Simulation summary

[PBEsol] orthorhombic PrScO3: unit-cell parameter a = 5.778 angstrom, b lattice parameter = 8.001 angstrom, c-axis length = 5.579 angstrom; vs experiment: a = 5.78, b = 8.025, c = 5.608 Å (diffraction, on the paper's own axes)